Formula; Space group; System; Theory; Remark; Result; experimental value
Mg2CdZnO4; P-4m2; +1% uniaxial strain along [001], other dimensions held; r2SCAN+D3(BJ)-ATM; -; "direction-averaged optical dielectric constant 3.703; orientationally averaged refractive index in the long-wavelength limit 1.924"; -
Na2PdS2; Immm; -; DFT-PBEsol; doubtful; "direction-averaged optical dielectric constant 7.141; orientationally averaged refractive index in the long-wavelength limit 2.672"; -
CdPbTeO6; P312; -; DFT-PBEsol; doubtful; "direction-averaged optical dielectric constant 5.170; orientationally averaged refractive index in the long-wavelength limit 2.274"; -
Cs3RbPd2Te4; C2; at 2 GPa; DFT-r2SCAN; doubtful; "direction-averaged optical dielectric constant 6.740; orientationally averaged refractive index in the long-wavelength limit 2.596"; -
Al4HfTiO10; Amm2; -; DFT (LDA); -; "direction-averaged optical dielectric constant 3.893; orientationally averaged refractive index in the long-wavelength limit 1.973"; -
Ba4Tl3InSb4; Cm; -; DFT-PBEsol; doubtful; "direction-averaged optical dielectric constant 14.99; orientationally averaged refractive index in the long-wavelength limit 3.872"; -
In2SiGeO7; Imma; -; r2SCAN+D3(BJ)-ATM; -; "direction-averaged optical dielectric constant 4.075; orientationally averaged refractive index in the long-wavelength limit 2.019"; -
Be2CuInTe4; I-42m; on the lattice of Be2CuGaTe4; DFT-PBEsol; doubtful; "direction-averaged optical dielectric constant 9.887; orientationally averaged refractive index in the long-wavelength limit 3.144"; -
NbRuP; F-43m; -; AK13; -; "direction-averaged optical dielectric constant 20.52; orientationally averaged refractive index in the long-wavelength limit 4.529; extraordinary minus ordinary refractive index 0.000"; -
BaAl2B2O7; R32; -; DFT-PBEsol; -; "direction-averaged optical dielectric constant 2.541; orientationally averaged refractive index in the long-wavelength limit 1.594; extraordinary minus ordinary refractive index -0.086"; electronic permittivity = 2.46 (in the basal plane, square of the refractive index at the longest measured wavelength)
BaSr5Se2Te4; C2/m; -; DFT-PBEsol; -; "direction-averaged optical dielectric constant 6.029; orientationally averaged refractive index in the long-wavelength limit 2.455"; -
ordered Sc0.5In0.5N; R3m; -; DFT-r2SCAN; doubtful; "direction-averaged optical dielectric constant 6.615; orientationally averaged refractive index in the long-wavelength limit 2.572"; -
LaBiO2Se; P21/m; +3% uniaxial strain along [001]; r2SCAN+D3(BJ); -; "direction-averaged optical dielectric constant 6.551; orientationally averaged refractive index in the long-wavelength limit 2.560"; -
Hf3SnO8; P2; -; DFT-PBEsol; -; "direction-averaged optical dielectric constant 4.743; orientationally averaged refractive index in the long-wavelength limit 2.178"; -
Lu4Se3O4; Amm2; -; DFT-PBEsol; doubtful; "direction-averaged optical dielectric constant 14.12; orientationally averaged refractive index in the long-wavelength limit 3.757"; -
BiSb3S4Te2; Pm; -; r2SCAN+D3(BJ); doubtful; "direction-averaged optical dielectric constant 16.54; orientationally averaged refractive index in the long-wavelength limit 4.067"; -